Computed values

hexagonal Hf₆CoBi₂ (#189) by isotropic Eliashberg theory in PBEsol → superconducting Tc within the isotropic approximation to Eliashberg theory 0.4 K
tetragonal hafnium monohydride (#131) by isotropic Eliashberg theory in PBEsol → superconducting Tc within the isotropic approximation to Eliashberg theory 0.0 K
orthorhombic HfIrSi (#62) by isotropic Eliashberg theory in PBEsol → superconducting Tc within the isotropic approximation to Eliashberg theory 4.2 K [measured: superconducting temperature 3.5 K (C37 (Co2Si type))]
NaSnTe2 (R-3m) by isotropic Eliashberg theory in PBEsol → superconducting Tc within the isotropic approximation to Eliashberg theory 0.6 K
CaBe2Ge2-type YIr₂Si₂ by isotropic Eliashberg theory in r2SCAN → superconducting Tc within the isotropic approximation to Eliashberg theory 1.9 K [measured: superconducting temperature 2.52 K (by heat capacity, on a polycrystal)]
tetragonal LaThBe₄Si₄ (#123) by isotropic Eliashberg theory in PBEsol → superconducting Tc within the isotropic approximation to Eliashberg theory 3.1 K
tetragonal CaCu₂Si₂ (#139) by isotropic Eliashberg theory in PBEsol → superconducting Tc within the isotropic approximation to Eliashberg theory 0.0 K
tetragonal Na₂PdH₅ (#123) by isotropic Eliashberg theory in PBEsol → superconducting Tc within the isotropic approximation to Eliashberg theory 0.0 K
tetragonal Rb₂Nb₄O₅F₂ (#139) by isotropic Eliashberg theory in PBEsol → superconducting Tc within the isotropic approximation to Eliashberg theory 0.0 K
orthorhombic CaSiH (#63) by isotropic Eliashberg theory in r2SCAN → superconducting Tc within the isotropic approximation to Eliashberg theory 2.3 K
Zr3NbGa2 (P-3m1) by isotropic Eliashberg theory in r2SCAN → superconducting Tc within the isotropic approximation to Eliashberg theory 4.2 K
orthorhombic Rh₂GeAs (#31) by isotropic Eliashberg theory in r2SCAN → superconducting Tc within the isotropic approximation to Eliashberg theory 0.0 K
tetragonal CaPdH (#123) by isotropic Eliashberg theory in PBEsol → superconducting Tc within the isotropic approximation to Eliashberg theory 0.0 K
hexagonal SrYPt₂As₂ (#194) by isotropic Eliashberg theory in PBEsol → superconducting Tc within the isotropic approximation to Eliashberg theory 0.6 K
cubic ScIr₂Zn (#225) by isotropic Eliashberg theory in PBEsol → superconducting Tc within the isotropic approximation to Eliashberg theory 0.0 K
cubic Li₇Rh (#225) by isotropic Eliashberg theory in PBEsol → superconducting Tc within the isotropic approximation to Eliashberg theory 0.2 K